* indium gallium aluminum antimonide (In₂Ga₂AlSb₅) (#119), (100) face, thickness t = 4.4 Å: hybrid DFT (HSE06) average nearest-neighbor distance 2.660 Å, z_max − z_min of the slab's atomic positions 3.555 Å, closest atom–atom distance 2.608 Å
* BeGeK₂Te₄ (#82), V(Te)⁰, 32-atom cell, chemical potentials of the pure elements: hybrid DFT (HSE06) ΔEf 1.18 eV
* V4AgS8 (I-4m2), (001) surface, 4.8 Å film: r²SCAN+D3(BJ) (remark: doubtful: the reference from which the result counts may be unsound) E_surf 0.32 J/m²
* 1T-silicon ditelluride (#164), Cl(Te), site fraction 1/18: PET-OMat-S (machine-learned potential) (remark: doubtful: it includes the strain energy of another functional's geometry) ΔE_sub -1.41 eV
* intermetallic TaNbCrFe (110) surface (#99), thickness t = 8.6 Å: DFT (PBEsol) density of states within about 0.2 eV of the Fermi energy 0.874 states/eV per atom, DOS spin polarization near EF -18.82 %, largest local magnetic moment (spin contribution) 1.194 μ_B
* Pt3Te8 (R-3), (0001) surface, 7.2 Å film: r²SCAN+SOC WF 4.75 eV
* intermetallic TiAgAl₂ (100) surface (#119), thickness t = 9.7 Å: HLE17 density of states within about 0.2 eV of the Fermi energy 0.997 states/eV per atom
* intermetallic Ta₅RhPt₄ (110) surface (#123), thickness t = 7.9 Å: DFT (r2SCAN) E_surf 2.79 J/m²
* intermetallic VIr₂ (#141): PBEsol+DMFT maximum dynamically screened moment of a d shell in the paramagnetic state 0.283 μ_B, maximum equal-time d-shell moment 1.847 μ_B, quasiparticle mass renormalization 1.228
* Ge3C (R-3m): DFT (r2SCAN) formation energy per atom 0.56 eV per atom
* molybdenum digermanide (#180): MACE-MPA-0 (machine-learned potential) formation energy per atom -0.13 eV per atom
* wolframite-type scandium niobate (110) surface (#13), thickness t = 11.0 Å: hybrid DFT (HSE06) theoretical electronic band gap 4.48 eV [expt.: bulk ScNbO4 (monoclinic wolframite-type, P2/c): band gap 4.8 eV (powder, UV-vis diffuse reflectance)]